{"formula": "rhombohedral IrSbO3", "sg": "#148", "xc": "HSE06", "computed E_g^dir [eV]": 2.01}
{"formula": "triclinic Cu3Ag3P2S8", "sg": "#1", "xc": "HSE06", "computed E_g^dir [eV]": 2.52, "computed E_gap with SO coupling [eV]": 2.39, "crystallographic density D_x [g/cm3]": 4.41, "E_hull (compound itself excluded from the hull) [meV atom⁻¹]": 6, "measured": "Ag1.5Cu1.5PS4 (alloy, Pmn21): band gap = 2.37 eV (diffuse reflectance)"}
{"formula": "tetragonal tungstia", "sg": "#130", "xc": "HSE06", "computed E_g^dir [eV]": 2.38, "measured": "WO3 (P21/c): smallest direct gap = 3.5 eV (direct optical gap, photoelectrochemical)"}
{"formula": "tetragonal ZnMgSr2Sb2F2", "sg": "#115", "xc": "HSE06", "computed E_g^dir [eV]": 1.63, "computed E_gap with SO coupling [eV]": 1.41}
{"formula": "monoclinic Ba2As7Br", "sg": "#11", "xc": "HSE06", "computed E_g^dir [eV]": 1.86}
{"formula": "Cd3S2Cl2", "sg": "R-3m", "xc": "HSE06", "computed E_g^dir [eV]": 2.54}
{"formula": "monoclinic As2OS2", "sg": "#14", "xc": "HSE06+D3", "computed E_g^dir [eV]": 3.34, "computed E_gap with SO coupling [eV]": 3.25, "crystallographic density D_x [g/cm3]": 3.29, "E_hull (compound itself excluded from the hull) [meV atom⁻¹]": 123}
{"formula": "tetragonal UDyO4", "sg": "#141", "xc": "HSE06", "remark": "4f levels left out", "computed E_g^dir [eV]": 2.70}
{"formula": "orthorhombic cesium tetrathiotungstate", "sg": "#62", "xc": "HSE06+D3", "computed E_g^dir [eV]": 3.01, "computed E_gap with SO coupling [eV]": 3.01, "crystallographic density D_x [g/cm3]": 4.30, "E_hull (compound itself excluded from the hull) [meV atom⁻¹]": -50}
{"formula": "tetragonal ZnCuAgSiS4", "sg": "#82", "xc": "HSE06", "computed E_g^dir [eV]": 2.88, "computed E_gap with SO coupling [eV]": 2.78, "crystallographic density D_x [g/cm3]": 4.14, "E_hull (compound itself excluded from the hull) [meV atom⁻¹]": 25}
{"formula": "cubic CdSr3O4", "sg": "#221", "xc": "HSE06", "computed E_g^dir [eV]": 2.14, "computed E_gap with SO coupling [eV]": 1.86, "crystallographic density D_x [g/cm3]": 5.67, "E_hull (compound itself excluded from the hull) [meV atom⁻¹]": 36}
{"formula": "tetragonal HfPb2O6", "sg": "#136", "xc": "HSE06", "computed E_g^dir [eV]": 2.18}
{"formula": "Rb4NaLi3O4", "sg": "Cm", "xc": "HSE06", "computed E_g^dir [eV]": 3.66}
{"formula": "orthorhombic hafnium titanate", "sg": "#29", "xc": "HSE06", "computed E_g^dir [eV]": 4.64, "computed E_gap with SO coupling [eV]": 4.64, "measured": "HfTiO4 (orthorhombic, Pbcn): optical gap = 3.42 eV (film, annealed, indirect allowed transition, XPS Hf:Ti 0.38:0.62, optical absorption)"}
{"formula": "rhombohedral ScMnCoSbO6", "sg": "#146", "xc": "HSE06", "computed E_g^dir [eV]": 3.29, "computed E_gap with SO coupling [eV]": 3.25}
{"formula": "CuBe2AlTe4", "sg": "I-42m", "xc": "HSE06", "computed E_g^dir [eV]": 2.45, "computed E_gap with SO coupling [eV]": 2.07}
{"formula": "SrCa2F6", "sg": "P-3m1", "xc": "HSEsol", "computed E_g^dir [eV]": 9.39, "crystallographic density D_x [g/cm3]": 3.72, "E_hull (compound itself excluded from the hull) [meV atom⁻¹]": 12}
{"formula": "orthorhombic HgYKTe3", "sg": "#63", "xc": "HSE06", "computed E_g^dir [eV]": 1.64, "computed E_gap with SO coupling [eV]": 1.39}
{"formula": "tetragonal Ti3Ac4O12", "sg": "#139", "xc": "HSE06", "computed E_g^dir [eV]": 2.58, "computed E_gap with SO coupling [eV]": 2.34}
{"formula": "monoclinic SbO2F", "sg": "#15", "xc": "HSE06", "computed E_g^dir [eV]": 3.48, "computed E_gap with SO coupling [eV]": 3.35, "crystallographic density D_x [g/cm3]": 5.59, "E_hull (compound itself excluded from the hull) [meV atom⁻¹]": 46}
{"formula": "Mg5Ta4O15", "sg": "P3", "xc": "HSE06", "computed E_g^dir [eV]": 5.50}
{"formula": "monoclinic Zr2N2Te", "sg": "#15", "xc": "HSE06", "computed E_g^dir [eV]": 1.63, "computed E_gap with SO coupling [eV]": 1.46}
{"formula": "Ga10Se13", "sg": "R3", "xc": "HSE06", "computed E_g^dir [eV]": 2.47, "computed E_gap with SO coupling [eV]": 2.41}
{"formula": "orthorhombic HfLa2O5", "sg": "#62", "xc": "HSE06", "computed E_g^dir [eV]": 5.62, "computed E_gap with SO coupling [eV]": 5.56}
{"formula": "orthorhombic MnLi2O2", "sg": "#73", "xc": "r2SCAN+U", "computed E_g^dir [eV]": 2.58}
{"formula": "monoclinic Cd5Hg5Te2S8", "sg": "#4", "xc": "HSE06", "computed E_g^dir [eV]": 1.08}
{"formula": "orthorhombic Al3SbTe3", "sg": "#25", "xc": "HSE06", "computed E_g^dir [eV]": 1.58, "computed E_gap with SO coupling [eV]": 1.40}
{"formula": "orthorhombic Be2Zn2Se3S", "sg": "#31", "xc": "HSE06", "computed E_g^dir [eV]": 3.67}
{"formula": "monoclinic MgPtO4H2", "sg": "#15", "xc": "HSE06", "computed E_g^dir [eV]": 4.23}
{"formula": "HfSnO4", "sg": "P2/c", "xc": "HSE06", "computed E_g^dir [eV]": 5.25}
{"formula": "BeInAl2AsSe4", "sg": "P1", "xc": "HSE06", "computed E_g^dir [eV]": 2.93, "computed E_gap with SO coupling [eV]": 2.84}
{"formula": "trigonal scandium tellurate", "sg": "#150", "xc": "HSE06", "computed E_g^dir [eV]": 5.07, "computed E_gap with SO coupling [eV]": 4.97}